First-principles data

crystal & symmetry & functional & result & experiment \\
\hline
D019 MgCd3 & P63/mmc & MS2 & average volume per atom 20 Å³ per atom & volume = 21.22 Å³/atom (diffraction) \\
Sc$_{9}$In$_{3}$O$_{2}$ & P$\bar{3}$m1, No. 164 & DFT (r2SCAN) & density 4.84 g/cm^3; E$_{compound}$ − E$_{competing}$ phases 9 meV per atom; energy of cohesion 4.76 eV atom⁻¹; N(E$_{F}$) 0.57 per eV per atom & - \\
Mg$_{2}$RuSi$_{2}$ & C2/m, No. 12 & DFT (r2SCAN) & 300 K resistivity of 8-nm-wide square nanowires from r2SCAN, corrected for spin-orbit interaction where applicable 38.0 uOhm cm; electron transport relaxation time τ$_{tr}$ at 300 K (Drude model, r2SCAN, incl. any SOC correction) 12.1 fs; phonon-limited electrical resistivity at 77 K from the Ziman formula 3.63 uOhm cm; ħω_p (r2SCAN, incl. any SOC correction) 3.64 eV; (1/ρ)(dρ/dT) of the phonon-limited resistivity at 300 K in r2SCAN with any SOC correction 0.389 % per K; resistivity along the most resistive direction divided by that along the least resistive (r²SCAN, any spin-orbit correction included) 1.78 & - \\
ZrNbB$_{4}$ & P6/mmm, No. 191 & DFT (r2SCAN) & average volume per atom 10 Å³ per atom & - \\